Simulation summary

[DFT-PBEsol] γ-Si3N4 (space group Fd-3m): minimum optical phonon frequency ω_min at the Γ point (imaginary modes negative) = 311.8 cm^-1, one-third of the trace of the high-frequency dielectric tensor = 5.238; vs experimental value: Si3N4 (P63/m): electronic permittivity = 4
[DFT-PBE] Sr4Te3Se (space group Pm-3m): atomic volume = 36.3 Å³/atom
[PET-OMAD-S (machine-learned potential)] Ge3N4 (space group I-43d): E_f = -0.15 eV atom⁻¹; vs experimental value: Ge3N4 (phase not stated): formation enthalpy = -65.3 kJ/mol (298 K)
[WC] PdPtFe2 (space group No. 139) (remark: doubtful: it includes the strain energy of another functional's geometry): energy per atom referenced to the Pmmm atomic arrangement = 0.330 meV per atom
[DFT (r2SCAN)] W4N3 (space group No. 139), under 8 GPa pressure: a = 4.221 angstrom, unit-cell parameter c = 8.580 angstrom, ρ = 16.89 g/cm^3, average nearest-neighbor distance = 2.119 angstrom, minimum first-shell distance around N = 2.110 angstrom, largest N–ligand distance in the first coordination shell = 2.145 angstrom
[GFN1-xTB (tight binding)] SnMoW2S8 (space group No. 187) (remark: doubtful: it relaxed to a cell whose proportions differ from the given one's by over 8%): c33 = 98.36 GPa, c44 = 4.72 GPa
[PBE+D3(BJ)] Bi2Se3 (space group No. 62), -2.4% (010) biaxial strain, out-of-plane dimension fixed: average nearest-neighbor distance = 2.816 angstrom, minimum first-shell distance around Se = 2.772 angstrom, largest Se–ligand distance in the first coordination shell = 3.064 angstrom
[PET-OMAD-S (machine-learned potential)] NbGa3 (space group I4/mmm) (remark: without LO-TO splitting): maximum zone-center phonon frequency (no LO-TO splitting) = 236 cm^-1
[PET-OMAD-S+D3(BJ) (machine-learned potential)] Ge5SiP6 (space group No. 8), -1.2% axial strain in the [100] direction: atomic volume = 18.2 Å³/atom
[PBE+D3] wurtzite ZnO (space group No. 186), -1.5% axial strain in the [11-20] direction: strain energy per atom = 0.781 meV per atom, tension-positive uniaxial stress = -1.584 GPa
[DFT (LDA)] cubic ZrBaO3, -2.4% axial strain in the [111] direction: atomic volume = 14.2 Å³/atom; vs experimental value: unstrained ZrBaO3 (Pm-3m): volume = 14.73 Å³/atom (diffraction)
[DFT-PBE] KNaNiF4 (space group Fmm2), -1% biaxial strain in the (001) plane: net magnetic moment μ = 0.00 μB/atom